First-principles data

Calculations on NaLaVO4 in P4/nmm, No. 129 (-2.25% uniaxial strain along [001]) with HSE06 (remark: not the ground state) yield a calculated energy gap of 2.45 eV.
With MEAM (force field), we obtain for Mg5Y in Cmmm (remark: without LO-TO splitting) a highest Γ-point phonon frequency of 224 cm-1.
With HSE06, we obtain for Hf2Ti2CN3 in P-3m1, No. 164 a volume per atom of 10.7 Å³/atom.
Calculations on Cs2CaCdBi2 in P-4m2, No. 115 with r2SCAN yield a lowest q = 0 optical phonon frequency ν_opt (minus sign if imaginary) of 43.20 cm-1, an orientation-averaged phonon thermal conductivity at room temperature of 1.040 W/m·K, a phonon thermal conductivity perpendicular to the c-axis at room temperature of 1.292 W/m·K, a c-axis lattice thermal conductivity at room temperature of 0.538 W/m·K and a mean phonon thermal conductivity κph at room temperature, excluding phonon-isotope scattering of 1.046 W/m·K.
Calculations on Y6Al2C in Fm-3m, No. 225 (on the lattice of Y6Al2O) with LDA yield a calculated energy gap of 0.00 eV.
Calculations on PtAu in P4/mmm, No. 123 (1 + 1 superlattice) with HSEsol yield a calculated energy gap of 0.00 eV. As measured, Au0.5Pt0.5 (alloy) has a band gap of 0 eV (metallic, no gap).
Calculations on AuAgSn in F-43m, No. 216 with N12 (remark: without LO-TO splitting) yield a highest Γ-point phonon frequency of 134 cm-1.
Calculations on In4AsSb3 in Pmm2, No. 25 (-2% biaxial strain in the (001) plane) with r2SCAN yield a volume per atom of 32.8 Å³/atom.
With PBEsol, we obtain for Ni2CuSn in I4/mmm, No. 139 (remark: without LO-TO splitting) a highest Γ-point phonon frequency of 247 cm-1.
Calculations on Al4SbAs3 in P21, No. 4 with PET-OMAD-S+D3(BJ) (machine-learned potential) yield a ΔHf of -0.18 eV/atom.
Calculations on Ba4SSe3 in Cmmm (-2.4% biaxial strain in the (100) plane) with HSE06 yield a calculated energy gap of 2.77 eV.
With PBEsol, we obtain for MoSiC2 in R3m, No. 160 a bulk modulus B0 of 224 GPa.
With PBEsol, we obtain for NiAuAl2 in R3m, No. 160 a calculated energy gap of 0.00 eV.
With SG4, we obtain for TiAuZnGa in Pmmm, No. 47 a ΔHf of -0.40 eV/atom.
Calculations on Ag2HgGeSSe3 in Cm with HSE12s yield a calculated smallest direct gap of 0.876 eV.
Calculations on Zr2Pt2Se7Te in P3m1, No. 156 (+1% uniaxial strain along [1-100]) with rVV10 yield a lowest q = 0 optical phonon frequency ν_opt (minus sign if imaginary) of 19.89 cm-1.
With PBEsol, we obtain for AlB2-type VB2 a volume per atom of 7.7 Å³/atom. Experimentally, it has a volume of 7.93 Å³/atom (295 K, diffraction).
With mBEEF, we obtain for MgCd3S4 in R3m, No. 160 (-3% biaxial strain in the (10-10) plane) an energy difference ΔE with respect to the unstrained lattice of 13.43 meV per atom and a ⟨σ∥⟩ (tension positive) of -2.667 GPa.
Calculations on Ca2Co2AgAuGe4 in C222, No. 21 with optB86b-vdW (remark: not the ground state) yield a density of states N(E) averaged over approximately EF ± 0.4 eV of 0.633 states/eV per atom, a spin polarization near EF of -20.58 % and a maximum local spin moment of 1.030 μB.
Calculations on ScInS2 in R-3m, No. 166 with HSE06 yield a C13 of 28.70 GPa, a C33 of 106.7 GPa, a C44 of 22.30 GPa, an isotropic Poisson ratio (VRH) of 0.266, a polycrystalline longitudinal sound velocity of 4.713 km/s and a speed of sound (shear waves, polycrystal) of 2.660 km/s.
With r2SCAN, we obtain for InAl3N3As in R3m, No. 160 (-0.75% biaxial strain in the (0001) plane) a volume per atom of 14.1 Å³/atom.
Calculations on HfZr5Ga3N3 in Cm with HSE06 yield a volume per atom of 15.9 Å³/atom.
With PET-OMAD-S+D3(BJ) (machine-learned potential), we obtain for BaAgSeF in P4/nmm (+2% uniaxial strain along [100]) (remark: without LO-TO splitting) a highest Γ-point phonon frequency of 265 cm-1.
Calculations on GeTe2 in P21/c, No. 14 (at 3 GPa) with r2SCAN+D3(BJ) (remark: without LO-TO splitting) yield a highest Γ-point phonon frequency of 245 cm-1.
With vdW-DF-cx, we obtain for Ba2MgSb2 in P-3m1, No. 164 a ΔHf of -0.76 eV/atom.
Calculations on Na2CdF6 in Fm-3m, No. 225 with r2SCAN yield a volume per atom of 13.6 Å³/atom.
With r2SCAN, we obtain for CdBi3N in Pm-3m, No. 221 (remark: without LO-TO splitting) a highest Γ-point phonon frequency of 70 cm-1.
Calculations on Ca3Hf2ZrBi6 in C2/m, No. 12 with PET-OMAD-S (machine-learned potential) yield a speed of sound (shear waves, polycrystal) of 1.739 km/s and an elastic-constant Debye temperature TD of 188.3 K.
With HSE06, we obtain for Y3PdAg2 in P-3m1, No. 164 (on the lattice of Y3PdZn2) a calculated energy gap of 0.00 eV.
With HSE06, we obtain for ScAl4AgSe8 in R3m, No. 160 a ΔHf of -1.03 eV/atom.
With PET-OMat-S (machine-learned potential), we obtain for Hf3TiPd2 in P4mm, No. 99 a C44 of 63.77 GPa, an isotropic Poisson ratio (VRH) of 0.340, a polycrystalline longitudinal sound velocity of 4.057 km/s, a speed of sound (shear waves, polycrystal) of 2.000 km/s and an elastic-constant Debye temperature TD of 251.8 K.
With r2SCAN, we obtain for InGaAlAs3 in P3m1, No. 156 (-3% uniaxial strain along [0001]) an energy difference ΔE with respect to the unstrained lattice of 8.884 meV per atom and an applied uniaxial stress (σ > 0 for tension) of -3.813 GPa.